Simulation summary

Crystal; Space group; System; Functional; Calculated bandgap [eV]; measured
tetragonal O4PtSr3; I4/mmm, #139; -; hybrid DFT (HSE06); 3.2; -
trigonal tristrontium diphosphide; P-3m1, #164; -; hybrid DFT (HSE06); 1.2; -
orthorhombic calcium dioxide; Cmcm, #63; on the lattice of SrO2; LDA+SOC; 2.2; -
monoclinic HgNaTe; C2/m, #12; -; hybrid DFT (HSE06); 1.6; -
rhombohedral Mg4O5Zn; R-3m, #166; +1.6% biaxial strain in the (0001) plane; DFT (r2SCAN); 4.1; -
trigonal Au2CaGa2Sc; P-3m1, #164; on the lattice of SrScAu2Ga2; hybrid DFT (HSE06); 0.0; -
MgZnPb2Br8; C2/m; -3% uniaxial strain along [010]; HSE06+D3(BJ); 3.2; -
orthorhombic magnesium molybdate; Cmcm, #63; -; optPBE-vdW; 3.9; MgMoO4 (C2/m): optical gap = 4.97 eV (the energy at which the edge's Urbach tails converge, from 100 to 500 K, by optical absorption, on a single crystal)
orthorhombic AsGa3InSb3; Pmm2, #25; +1.5% uniaxial strain along [100]; hybrid DFT (HSE06); 0.3; -
rhombohedral GeSi3Sn4; R3m, #160; +6.75% shear strain between [1-100] and [0001]; optB86b-vdW; 0.0; -
rhombohedral AlAs4Ga2In; R3m, #160; -; HISS; 1.4; -
monoclinic AgBrI2Sr; C2, #5; on the lattice of BaAgI2Br; DD-RSH-CAM; 4.6; -
Bi2O2S; Pnnm; at 8 GPa; B1WC; 1.5; -
orthorhombic sodium fluoborate; -; -; PBE0; 11.0; -
trigonal IrMoO6Ru; P3m1, #156; +1% biaxial strain in the (0001) plane; DFT (PBEsol); 0.0; -
tetragonal CuZn2; P4/nmm, #129; -3.6% biaxial strain in the (001) plane; hybrid DFT (HSE06); 0.0; -
rhombohedral As5Ga3In4P2; R3m, #160; -; hybrid DFT (HSE06); 0.5; -
tetragonal C4GeSn5; I-4m2, #119; -; DFT (r2SCAN); 0.0; -
orthorhombic As5GaIn4; Imm2, #44; -3% uniaxial strain along [100]; hybrid DFT (HSE06); 0.4; In0.8Ga0.2As (alloy, zinc blende, F-43m): band gap = 0.55 eV (film, 77 K, photoluminescence)
tetragonal niobium(II) oxide; P4/nmm, #129; -; DFT (r2SCAN); 0.0; NbO (Pm-3m): band gap = 0 eV (a metal, no gap)
rhombohedral F6HfSr; R-3m, #166; -; DFT (PBEsol); 6.7; -
hexagonal Be3MgO4; P6_3mc, #186; -; DFT (r2SCAN); 6.6; -
trigonal AsGa2P; P3m1, #156; -0.5% biaxial strain in the (0001) plane; hybrid DFT (HSE06); 1.8; unstrained AsGa2P (alloy, F-43m): band gap = 2.0 eV (300 K)
monoclinic CsInRbTe2Tl; Pm, #6; -; DD-r2SCANH; 1.9; -